orthorhombic GaAgTeS in #24
functional: r2SCAN+rVV10
atomic volume: 25.2 Å^3/atom

trigonal Ni$_2$MgO$_3$ in #164
functional: r²SCAN
atomic volume: 9.1 Å^3/atom

tetragonal Ga$_4$Ti$_2$Ho in #139, no spin
functional: r²SCAN
ΔE$_f$: -0.60 eV/atom

cubic GaTiFe$_2$ in #225
functional: OFR2
ΔE$_f$: -0.34 eV/atom

rhombohedral InCa$_2$SbO$_6$ in #146
functional: AFQMC on cohesion (against r2SCAN)
AFQMC correction to the cohesive energy: -0.07 eV/atom

wurtzite mercury(II) selenide
functional: PBEsol
atomic volume: 28.9 Å^3/atom
expt.: HgSe (F-43m): volume = 28.15 Å³/atom (diffraction)

orthorhombic AgLaBaS$_3$ in #62, (0 1 2) face
functional: r2SCAN+rVV10
surface energy: 0.75 J/m^2

orthorhombic CoMnSi
functional: PBEsol+DMFT at 600 K with a fixed double counting, paramagnetic
DMFT bandgap E$_g$ in the PM phase: 0.0 eV
maximum root-mean-square z component of the instantaneous local moment in DMFT: 3.23 μB
maximum persistent local magnetic moment along one axis in the paramagnetic state (DMFT): 2.94 μB